With DFT-PBEsol, we obtain for a neutral silicon vacancy (VSi) (site 1 of 8) in GeSi₂ (P3m1) (48-atom cell) a mean radial displacement of the defect's first coordination shell (positive outward) of -0.324 Å and a maximum host-atom displacement of 0.400 Å.
With PBE+D3(BJ), we obtain for a nanosheet of HfTiS₂Se₂ (Pm) (1 layer) an average nearest-neighbour interatomic distance of 2.494 Å, a thickness d from the bottommost to the topmost atom of 3.198 Å, a lattice parameter a of 3.556 Å and a lattice constant b of 6.159 Å.
Calculations on bismuth substituting for silicon (BiSi) (site 2 of 2) in 4H-SiC (1 in 16) with GFN1-xTB (tight binding) yield a theoretical max. energy gap near EF of 1.671 eV and a theoretical energy separation between the highest filled and lowest empty states of 0.000 eV. Measurements on undoped SiC (4H, P63mc) find a band gap of 3.23 eV (approximate).
Calculations on a neutral tin-on-titanium antisite defect (SnTi) (next to 6 S) in Ti₂Sn₂S₇Se (P3m1) (36-atom cell, from the pure elements) with DFT (LDA) (remark: doubtful: it includes the strain energy of another functional's geometry) yield a defect formation energy of 3.2 eV.
With DFT-PBE, we obtain for ordered W₀.₇₅Mo₀.₂₅Si₂ (Cmmm) a DOS within ~0.4 eV of EF of 0.128 states/eV per atom, a Hill shear modulus of 187.3 GPa and an E_Hill of 435.4 GPa.
With DFT-PBE, we obtain for a neutral Be-on-Hf antisite in Be5Hf (P6/mmm) (54-atom cell, Be-rich) a defect formation energy of 1.3 eV.
Calculations on the (001) facet of Ru (Fm3̄m) (15.2 Å film) with DFT-PBE yield a vacuum work function of 4.9 eV. In the lab, Ru (P63/mmc) shows a work function of 5.52 eV ((001) face).
Calculations on ordered GaSe₀.₅S₀.₅ (P6̄m2) with PBE+D3(BJ) yield a lattice parameter a of 3.697 Å and a c lattice constant of 15.62 Å.
Calculations on bismuth substituting for selenium (BiSe) in a sheet of TiSSe (1 in 12) with DFT-PBE (remark: doubtful) yield a vacuum work function of 5.0 eV.
With PET-OMAD-S (machine-learned potential), we obtain for Au3Zn (P-6m2) an atomic volume of 16 Å³/atom. Measurements on Au3Zn (Cmce) find a volume of 16.26 Å³/atom (diffraction).
With DFT-PBEsol, we obtain for the (100) facet of IrPdGe (P4/nmm) (3.9 Å film) a theoretical VBM–CBM gap of 0.0 eV.
With SevenNet-0 (machine-learned potential), we obtain for Mo₂CSi (Pmn2₁) a formation energy of -0.2 eV/atom.
With r²SCAN+rVV10, we obtain for iron substituting for germanium (FeGe) in rutile GeO₂ (1 in 8) (remark: doubtful: it includes the strain energy of another functional's geometry) a substitutional energy of 1.6 eV.
With MACE-MPA-0 (machine-learned potential), we obtain for a nanosheet of TiS₂ (P3̄m1) (1 layer) (remark: doubtful: it includes the strain energy of another functional's geometry) a formation energy of -1.3 eV/atom.
With DFT-PBE, we obtain for the (100) facet of TiMoN (I4̄m2) (8.5 Å film) a surface energy γ of 1.8 J m-2.
Calculations on phosphorus substituting for sulfur (PS) (site 2 of 3) in Cd₆S₅Se (P3̄m1) (1 in 15) with DFT-PBEsol yield a lattice parameter a of 3.844 Å, a c lattice constant of 18.92 Å, an average distance from the dopant site to its 6 nearest neighbors of 2.673 Å and a lattice volume change on a per-atom basis of -0.016 %.
Calculations on the (0001) facet of hexagonal Gd₂O₃ (P3̄m1) (5.8 Å film) with DFT-PBE yield a net magnetization of 2.8 μB/atom.
Calculations on a sheet of In2GaS4 (P3m1) (2 layers) with PBE+D3(BJ) yield a DOS within ~0.2 eV of EF of 0.423 states/eV per atom.
With DFT (LDA), we obtain for ordered PbTe₀.₂₅Se₀.₇₅ (R3m) an atomic volume of 29 Å³/atom.
With HSEsol, we obtain for the (11-20) surface of ScTlSe2 (R-3m) (7.8 Å film) a theoretical VBM–CBM gap of 1.8 eV.
With DFT (LDA), we obtain for the (112̄0) facet of AlIr (R3̄m) (5.6 Å film) a vacuum work function of 4.8 eV.
With DFT-PBE, we obtain for the (0001) facet of Mn₃Sn (P6₃/mmc) (6.4 Å film) a DOS within ~0.2 eV of EF of 1.199 states/eV per atom, a spin polarization around the Fermi energy of -11.39 % and a highest spin moment of any atom of 2.360 μ_B.
Calculations on the (001) facet of β-WB (Cmcm) (9.3 Å film) with DFT-r2SCAN yield a DOS within ~0.2 eV of EF of 0.567 states/eV per atom.
With HSE06@PBE, we obtain for a nanosheet of Li₂Mo₆P₃Cl₃ (Pm) (1 layer) a theoretical VBM–CBM gap of 0.2 eV.
With DFT-PBE, we obtain for the (100) facet of beta-Ga₂O₃ (C2/m) (11.8 Å film) (remark: doubtful: it includes the strain energy of another functional's geometry) a surface energy γ of 0.4 J m-2.
Calculations on the (110) facet of NiAg₂Al₅ (Pmm2) (7.0 Å film) with DFT-PBEsol yield a surface energy γ of 0.8 J m-2.
Calculations on ThSiO₄ (I4₁/amd) with revTPSS yield a formation energy of -3.4 eV/atom. Measurements on it find a formation enthalpy of -2118 kJ/mol (by oxide melt solution calorimetry).
Calculations on a sheet of W3Se5S with DFT-PBEsol yield a formation energy of -0.6 eV/atom.
Calculations on the (001) facet of Sc₂AlN₃ (C2/m) (11.8 Å film) with DFT-r2SCAN yield an E_vac − E_VBM of 3.7 eV.
With HSE06@PBE, we obtain for a neutral gallium-on-indium antisite defect (GaIn) (site 1 of 2) in ordered In₀.₄Ga₀.₆N (R3m) (30-atom cell) a theoretical max. energy gap near EF of 1.360 eV and a theoretical energy separation between the highest filled and lowest empty states of 1.360 eV. In the lab, In0.4Ga0.6N (alloy, P63mc) shows a band gap of 2.05 eV (film, optical transmission).
With DFT-PBE, we obtain for HgSiN₂ (P3m1) a lattice parameter a of 3.134 Å, a c lattice constant of 5.958 Å, a mass per unit volume of 8.410 g/cc, an average nearest-neighbour interatomic distance of 1.863 Å and a closest atom–atom distance of 1.639 Å.
With DFT-r2SCAN, we obtain for W₂CSi (P6̄m2) (remark: without LO-TO splitting) a highest optical phonon frequency at Γ of 612 cm-1.